Calculated properties

According to DFT-r2SCAN, PbSi4Ge5 (I-4m2) (+2% biaxial strain in the (001) plane) has a theoretical electronic band gap of 0.15 eV.
At the PBE+D3(BJ) level, Sb2Cl3Br3 (Pm, #6) (in the Ru2Cl3Br3 lattice) shows a ⟨dNN⟩ of 2.695 Å and an average distance from the Sb site to its 6 nearest neighbors of 2.708 Å.
At the DFT (LDA) level, WC-type VN (P-6m2, #187) shows a mean magnitude of the group velocity on the Fermi surface of 2.593 10⁵ m/s.
According to DFT-PBE, In3AlP2As2 (R3m, #160) has a theoretical electronic band gap of 0.32 eV.
According to DFT (LDA), HfZr2TiO8 (C222, #21) (remark: doubtful) has a directionally averaged hole effective mass (harmonic mean) of 2.647 mₑ.
According to PBE+D3(BJ), RbCeOSe (Pmm2, #25) ((001) biaxial strain, ε = +3.6%) has a density of electronic states g(E) within roughly 0.2 eV on either side of the Fermi level of 1.353 states/eV per atom, a mean magnitude of the group velocity on the Fermi surface of 0.460 10⁵ m/s, a spin polarization near EF of 96.32 % and a largest on-site spin moment of 0.856 μ_B.
According to DFT-PBE, Co (Fm-3m, #225) has a density of electronic states g(E) within roughly 0.2 eV on either side of the Fermi level of 1.192 states/eV per atom, a mean magnitude of the group velocity on the Fermi surface of 3.671 10⁵ m/s, a spin polarization near EF of -74.49 %, a shear modulus (VRH average) of 101.6 GPa, an aggregate Young's modulus Y (VRH) of 263.2 GPa and a stiffness matrix element C11 of 294.1 GPa. In experiments on it, the Young's modulus is 199.7 GPa (β (fcc), 298 K) and the C11 is 225 GPa (298 K). In experiments on Co (P63/mmc), the shear modulus is 79.3 GPa.
According to GFN1-xTB (tight binding), Ga4SbP3As2 (Cm, #8) ((001) biaxial strain, ε = +1%) has a strain-induced change in total energy of 0.971 meV/atom and an avg. in-plane stress (+ = tension) of 0.636 GPa.